DFT-HSE06 gives CaCoS2O8 (C2/m) a density ρ of 3.197 g/cm^3, an avg. NN distance r$_{NN}$ of 1.588 angstrom, a unit-cell edge length a of 8.107 angstrom, a length of lattice vector b of 5.238 angstrom, a unit-cell parameter c of 7.127 angstrom and an interaxial angle β in the conventional cell of 92.40 °.

HSE06+BSE gives MgGeO$_3$ (P2$_1$/m) ((001) in-plane biaxial strain of +2.4%) a binding energy E$_b$ of the lowest-energy direct exciton of 0.861 eV, a lowest bright exciton energy of 4.286 eV and a RI at 589 nm (incl. excitons) of 1.761. In experiments on unstrained MgGeO3 (phase not stated), the refractive index is 1.759 (at 589 nm, greatest principal value).

PBEsol+U gives LaYO$_2$ (R$\bar{3}$m) a lowest optical phonon frequency at Γ (imaginary shown as negative) of 94.00 cm^-1.

PET-OMAD-S (machine-learned potential) predicts that La$_2$O$_3$ (R$\bar{3}$) has a V/N of 18.9 Å³ per atom. Experimentally, La2O3 (Ia-3) has a volume of 18.62 Å³/atom (diffraction).

PBEsol+DMFT predicts that VSi$_2$C$_3$ (P3m1) has a largest long-lived d-shell local moment in the paramagnetic state of 0.301 μB, a largest unscreened (instantaneous) d-shell local moment of 1.704 μB and an effective mass enhancement of 1.237.

DFT-r2SCAN gives B$_2$NP (I$\bar{4}$2d) a computed E$_g$ (direct) of 2.728 eV.

PET-OMat-S (machine-learned potential) predicts that Ir$_4$Fe (R$\bar{3}$m) has a C$_{44}$ of 146.3 GPa, a Voigt-Reuss-Hill Poisson ratio ν$_{VRH}$ of 0.218, a longitudinal sound speed in the polycrystalline material of 4.995 km s⁻¹, a shear sound speed (polycrystalline) of 2.999 km s⁻¹ and a Debye temperature from elastic constants of 409.1 K.

PET-OMat-S (machine-learned potential) gives ordered Ga$_{0.75}$Al$_{0.25}$As$_{0.5}$P$_{0.5}$ (Pmm2) a Tr(κ$_L$)/3 at room temperature of 27.82 W/(m K) and an isotopically pure lattice thermal conductivity κ$_{pure}$ at room temperature, averaged over x, y and z of 28.35 W/(m K).